crystal, symmetry, case, method, remark, result, measured
Cs2ClBr, P4/mmm, -, TPSS, -, theoretical direct band gap 4.985 eV, -
InScSe2, "Amm2, #38", -, DFT (PBEsol), -, density ρ 6.018 g/cc; average nearest-neighbor distance 2.729 Å; unit-cell parameter a 4.112 Å; lattice constant b 3.837 Å; cell length c 11.11 Å; average Sc-site bond length (9 nearest neighbors) 2.974 Å, -
Li2Zn, "Cmcm, #63", -, DFT (PBEsol), -, density ρ 2.905 g/cc; average nearest-neighbor distance 2.644 Å; unit-cell parameter a 4.500 Å; lattice constant b 9.197 Å; cell length c 4.378 Å; average Zn-site bond length (14 nearest neighbors) 2.867 Å, -
AlCa2NbO6, "Fm-3m, #225", -, MACE-MPA-0 (machine-learned potential), -, B_0 172 GPa, -
Ta2AsP, Pmc21, -, r2SCAN meta-GGA, -, density ρ 11.43 g/cc; average nearest-neighbor distance 2.523 Å; unit-cell parameter a 3.449 Å; lattice constant b 6.425 Å; cell length c 6.136 Å; average Ta-site bond length (6 nearest neighbors) 2.624 Å, -
C15 Cr2Ti, -, -, r2SCAN meta-GGA, -, E_f 0.1 eV per atom, -
RhSr2, "Fm-3m, #225", -, r2SCAN meta-GGA, -, density ρ 4.758 g/cc; average nearest-neighbor distance 3.159 Å; unit-cell parameter a 7.296 Å; average Rh-site bond length (8 nearest neighbors) 3.159 Å, -
Hf4P, "Pm-3m, #221", -, MS-PBEl, -, E_f -0.2 eV per atom, -
Ti3C2Ge, P63/mmc, +0.8% biaxial strain in the (0001) plane, DFT (PBEsol), -, "DOS near E_F (about ±0.4 eV) 0.315 states/eV per atom; strain energy 1.932 meV/atom; average in-plane normal stress (+ tensile, − compressive) 3.268 GPa", -
MgSeTe2Zn2, "I-4m2, #119", -, HSE12, -, atomic volume 28 Å³/atom, -
Cs3InP2, "Ibam, #72", -, DFT (PBEsol), -, atomic volume 37 Å³/atom, Cs3InP2 (P-1): volume = 38.09 Å³/atom (diffraction)
rhombohedral BaTiO3, R3m, at 16 GPa, HSE06 hybrid DFT, -, theoretical direct band gap 3.439 eV, "BaTiO3 (P4mm) at ambient pressure: smallest direct gap = 3.05 eV (298 K, optical absorption)"
Ag2NaTe2Tl, "P-3m1, #164", -, DFT (PBEsol), without LO-TO splitting, highest-frequency Γ mode without LO–TO splitting 149 1/cm, -
Ba2NH, R3m, -, DFT-LDA, -, atomic volume 22 Å³/atom, "Ba2NH (R-3m): volume = 23.97 Å³/atom (293 K, diffraction)"
In4AlBi3Sb2, C2, -, SevenNet-0 (machine-learned potential), -, B_0 33 GPa, -
β-silver cadmium iodide, "I-42m, #121", -, BEEF-vdW, -, theoretical energy band gap 1.9 eV, -
O7Si2Ti2, "C2/m, #12", -, DFT-LDA, doubtful: it includes the strain energy of another functional's geometry, E_f -3.1 eV per atom, -
Au2GaNi, "P4/mmm, #123", -, PET-OMat-S (machine-learned potential), -, E_f -0.1 eV per atom, -
Pd2PtSc, "P4/mmm, #123", P = 15 GPa, WC+SOC, -, DOS near E_F (about ±0.2 eV) 0.709 states/eV per atom; mean carrier speed at the Fermi energy 3.645 10⁵ m/s, -
AuCuHgGeS4, I-4, -, DFT (PBEsol), -, atomic volume 21 Å³/atom, -
Ba3MgO4, "Pm-3m, #221", -, rigid-ion Morse (force field), -, Hill shear modulus 32.74 GPa; Young's modulus (Voigt–Reuss–Hill average) 83.43 GPa; largest normal-mode wavenumber at the simulation cell's Brillouin-zone center 442.5 1/cm; Poisson's ratio (Voigt–Reuss–Hill average) 0.274; longitudinal sound velocity v_l (polycrystalline) 4.375 km/s; polycrystalline shear wave velocity 2.441 km/s, -
pyrite-type magnesium peroxide, -, "ε_[001] = +1.5%, uniaxial", AM05, without LO-TO splitting, highest-frequency Γ mode without LO–TO splitting 910 1/cm, -
HfTiIr2Cu2Ga2, P-4m2, -, r2SCAN+SOC, doubtful: it includes the strain energy of another functional's geometry, E_f -0.6 eV per atom, -
CdHfScZn, "P4mm, #99", -, DFT (PBEsol), -, C13 93.10 GPa; C33 101.6 GPa; C44 76.51 GPa; Drude plasma energy ħω_p averaged over directions 3.087 eV; intraband plasma energy for polarisation parallel to the basal plane 2.981 eV; c-axis Drude plasma frequency 3.290 eV, -